ordered Ga₀.₆Al₀.₄As₀.₄P₀.₆ (space group Cm)
functional: r2SCAN
computed band gap: 1.77 eV

NaAgH₂F₄(010) surface (space group C2/m), d_slab = 8.8 Å
functional: SCAN
computed band gap: 3.09 eV

3R-niobium(IV) sulfide, 2D sheet, layer number N = 1
functional: optB88-vdW
computed band gap: 0.00 eV
lab value: bulk NbS2 (P63/mmc): band gap 0 eV (a metal, no gap)

Tl₆TeO₆ (space group R3̄)
functional: PBE
computed band gap: 1.53 eV

ordered W₀.₅Mo₀.₅N (space group Imm2)
functional: LDA
computed band gap: 0.00 eV

rock-salt yttrium monosulphide(001) surface (space group Fm3̄m), d_slab = 8.3 Å
functional: r²SCAN+rVV10
computed band gap: 0.00 eV
lab value: bulk YS (Fm-3m): band gap 0 eV (a metal, no gap)

triiron carbide, (100)-oriented film, thickness ≈ 8 Å
functional: r2SCAN
computed band gap: 0.00 eV

GeSiO4 (space group Cmmm)
functional: PBE+D3
computed band gap: 2.65 eV

SrCa2F6, (110) film, about 10 Å thick ({111} on the underlying cubic axes), with H for the outermost F
functional: PBE0@PBE
computed band gap: 6.28 eV

BiSb₃Se₂Te₄ (space group Pm), 2D sheet, layer number N = 1
functional: HSE06@PBE
computed band gap: 1.05 eV

ordered In₀.₅Ga₀.₅N(112̄0) surface (space group P3m1), d_slab = 6.7 Å
functional: HSE06@PBE
computed band gap: 1.79 eV
lab value: In0.5Ga0.5N (alloy, wurtzite, P63mc): band gap 1.75 eV (film, 295 K, optical absorption)

Si₂P₂S(010) surface (space group Cmc2₁), d_slab = 12.5 Å
functional: PBEsol
computed band gap: 1.21 eV

ordered In₀.₅Ga₀.₅S₀.₅Se₀.₅ (space group R3m), 2D sheet, layer number N = 1
functional: PBE0@PBE
computed band gap: 3.42 eV

PbSnO₂ (space group P4/nmm)
functional: LDA
computed band gap: 0.55 eV

CoTi(110) surface (space group Pm3̄m), d_slab = 4.2 Å
functional: PBEsol
remark: doubtful
computed band gap: 0.00 eV
lab value: bulk CoTi (Pm-3m): band gap 0 eV (a metal, no gap)

Ge₂SiN₄(010) surface (space group P2₁/m), d_slab = 7.5 Å
functional: vdW-DF-C09
computed band gap: 0.91 eV

GeSi₂N₄ (space group P2₁/m)
functional: HSE06@PBE
computed band gap: 5.08 eV

LiAgS (space group F-43m)
functional: WC
computed band gap: 0.36 eV

Li₄SrN₂(110) surface (space group I4₁/amd), d_slab = 4.0 Å
functional: SCAN
computed band gap: 0.00 eV

YInN₂(001) surface (space group I4₁/amd), d_slab = 9.3 Å
functional: HSE06
remark: doubtful: the step to a band edge, which was taken from another method's bands, may not hold here
computed band gap: 0.68 eV

wurtzite indium mononitride(101̄0) surface (space group P6₃mc), d_slab = 12.2 Å
functional: r²SCAN+D3(BJ)
computed band gap: 0.34 eV
lab value: bulk InN (P63mc): band gap 0.7 eV (photoluminescence)

GaAlO₃ (space group R3m)
functional: HSE06@PBE
computed band gap: 4.68 eV
lab value: GaAlO3 (alloy, R-3c): band gap 6.45 eV (film, XPS energy-loss onset)

rock-salt LiCl (space group Fm-3m), (110) surface, 10.7 Å film
functional: r2SCAN
computed band gap: 5.96 eV
lab value: bulk LiCl (Fm-3m): band gap 9.4 eV

ordered GeS₀.₅Se₀.₅ (space group Pmc2₁), 2D sheet, layer number N = 1
functional: HSE06@PBE
computed band gap: 1.82 eV
lab value: bulk GeS0.5Se0.5 (alloy, Pnma): band gap 1.38 eV (polarised absorption and photoreflectance)

Mg3CdO4 (space group Pm-3m)
functional: PBE
computed band gap: 1.14 eV

2H-WS2 (space group P63/mmc), sheet, 1 layer
functional: PBE
computed band gap: 1.90 eV
lab value: WS2 (single layer 1H, P63/mmc): band gap 2.4 eV (monolayer, film)

Pb₃Sn₂S₅(010) surface (space group C2/m), d_slab = 5.8 Å
functional: PBEsol
computed band gap: 1.31 eV

Nb4C4N (space group Cm)
functional: r2SCAN
computed band gap: 0.00 eV

2H-copper(I) gallium oxide (space group P6₃/mmc)
functional: LDA
computed band gap: 1.20 eV
lab value: CuGaO2 (phase not stated): optical gap 3.6 eV (direct absorption edge, at F and L points)

indium metal, (101̄1)-oriented film, approximately 12 Å thick, with Sb on the outermost In sites
functional: PBE
computed band gap: 0.00 eV

Ti₂N₂O(110) surface (space group Cmc2₁), d_slab = 20.8 Å
functional: HSE06
remark: doubtful: the cells may differ in a second way, such as a distortion that only some of them made, so their differences needn't come from the stated change
computed band gap: 2.00 eV

AlIn2GaO6 (space group R3)
functional: HSE06@PBE
computed band gap: 3.48 eV